First-principles data

compound & space group & case & functional & remark & result & observed \\
\hline
monoclinic Mo2S10Ta2W & Cm, #8 & - & HSE06+D3(BJ) & - & density of states within about 0.4 eV of the Fermi level 0.228 states/eV per atom & - \\
cubic AsBr6Fr2Na & Fm-3m, #225 & Ti-on-As substitution, 1/4 substitution & r²SCAN & doubtful: the run may have ended in a false, metastable or unconverged electronic or spin state & substitution energy -3.75 eV & - \\
Au2Ag7 & P-31m & In substituting for Ag (next to 10 Ag and 2 Au), 1 in 21 & HSE12s & doubtful & density of states within about 0.4 eV of the Fermi level 0.280 states/eV per atom & - \\
ScPd2Ag & P4/mmm & - & r²SCAN & doubtful: the average over energy may be far from the value at the Fermi level itself, and can even change the other way & density of states within about 0.4 eV of the Fermi level 0.480 states/eV per atom & - \\
monoclinic AlN6Sc4Y & Pm, #6 & Pb-on-Sc substitution (site 4 of 4), 1/16 substitution & optB88-vdW & - & computed widest gap near the Fermi level 0.559 eV; computed gap between filled and empty levels 0.000 eV & - \\
tetragonal Al3La2Zn5 & P-4m2, #115 & - & N12 & - & density of states within about 0.4 eV of the Fermi level 0.469 states/eV per atom & - \\
monoclinic Ag2AuIn2Pd2 & C2/m, #12 & (100) face, d_slab = 13.7 Å & HSE & doubtful: it includes the strain energy of another functional's geometry & surface energy 0.97 J/m² & - \\
orthorhombic CuHfScSe4 & Imma, #74 & Co-on-Cu substitution, 1/4 substitution & SCAN0 & doubtful: the moment doesn't fit the electron count, so bands are partly filled on this k-mesh & computed widest gap near the Fermi level 0.889 eV; computed gap between filled and empty levels 0.000 eV; net spin moment of the cell 2.5 μB; largest spin moment on one atom 2.415 μB & - \\
monoclinic AlGeLaO5 & C2/c, #15 & N-on-O substitution (3-fold site), 1/20 substitution & r2SCAN-L & - & net spin moment of the cell 1 μB; largest spin moment on one atom 0.573 μB & - \\
tetragonal O2TeU2 & I4/mmm, #139 & (101) face, d_slab = 3.7 Å & r²SCAN & - & ionization potential 2.23 eV & - \\
tetragonal AlTe4Zn2 & P-42m, #111 & Mn-on-Zn substitution, 1/8 substitution & GGA-PBEsol & - & density of states within about 0.4 eV of the Fermi level 0.449 states/eV per atom; spin polarisation near the Fermi level 20.58 %; net spin moment of the cell 2.457 μB; largest spin moment on one atom 3.398 μB & - \\
monoclinic Al2O7Si2 & P21/c, #14 & neutral Si-on-Al antisite defect, 44-atom supercell, referenced to the pure elements & r²SCAN & - & defect formation energy 4.71 eV & - \\
monoclinic ordered In0.4Ga0.6As & Cm, #8 & neutral interstitial Ga, 30-atom supercell, referenced to the pure elements & HSE & doubtful: it includes the strain energy of another functional's geometry & defect formation energy 3.11 eV & - \\
SbP & P-1 & - & rVV10 & - & density of states within about 0.4 eV of the Fermi level 0.225 states/eV per atom & - \\
tetragonal Au4Cu & I4/m, #87 & (100) face, d_slab = 6.4 Å & vdW-DF-cx & doubtful: it includes the strain energy of another functional's geometry & surface energy 1.79 J/m² & Cu0.2Au0.8 (alloy): mean surface energy = 1.14 J/m² (1123 K) \\
tetragonal InSe4Sn3 & P4/mmm, #123 & - & PET-OMat-S (machine-learned potential) & - & bulk modulus 46 GPa & - \\
tetragonal MoTa3W4 & P4/mmm, #123 & (110) face, d_slab = 11.3 Å & r²SCAN & - & density of states within about 0.2 eV of the Fermi level 0.647 states/eV per atom & - \\
orthorhombic Rh2Ta & Pnma, #62 & (001) face, d_slab = 8.2 Å & r2SCAN+SOC & doubtful: it includes the strain energy of another functional's geometry & surface energy 2.43 J/m² & - \\
orthorhombic LaP2Rh2 & Cmme, #67 & Y-on-La substitution, 1/6 substitution & GGA-PBEsol & - & density of states within about 0.4 eV of the Fermi level 0.505 states/eV per atom & - \\
rhombohedral double perovskite Ba2BiO6Ta & - & Sb-on-Bi substitution, 1/4 substitution & r²SCAN & - & computed widest gap near the Fermi level 2.750 eV; computed gap between filled and empty levels 2.750 eV & Ba2BiO6Ta (R-3): band gap = 3.2 eV (film, 40 nm, optical absorption) \\
rhombohedral AgAl4Cu2 & R-3m, #166 & Zn-on-Al substitution (next to 12 Al), 1/16 substitution & HSE & - & density of states within about 0.4 eV of the Fermi level 0.228 states/eV per atom & - \\
monoclinic Br4Cl2LuY & C2, #5 & - & optB88-vdW & - & energy of formation -2.53 eV per atom & - \\
tetragonal GaNiZr4 & I422, #97 & (100) face, d_slab = 6.7 Å & r2SCAN+rVV10 & - & surface energy 2.15 J/m² & - \\
monoclinic Pt4Sn & C2/c, #15 & neutral vacancy on the Pt sublattice (11-fold site), 30-atom supercell, Pt-rich conditions & vdW-DF3-opt1 & doubtful: it includes the strain energy of another functional's geometry & defect formation energy 1.03 eV & - \\